Calculated properties

hexagonal diamond Si(0001) surface, 15.9 Å film with H-terminated surfaces by DFT (PBEsol) (remark: doubtful: it includes the strain energy of another functional's geometry) -> surface energy referenced to the bulk and molecular H₂ 0.123 J m-2
rhombohedral MoS₂, nanosheet, 3 layers thick by DFT (LDA) (remark: doubtful) -> electron affinity 4.64 eV [experiment: MoS2 (P63/mmc): electron affinity = 4 eV]
CrNbO4 (space group I-4m2), (100) surface, 7.7 Å film by DFT (PBEsol) -> maximum site-projected spin moment 2.281 Bohr magnetons
cubic europium boride (EuB₆) (space group No. 221) by r²SCAN+rVV10 -> net spin moment 0.98 μ_B/atom [experiment: net moment = 1 μB/atom]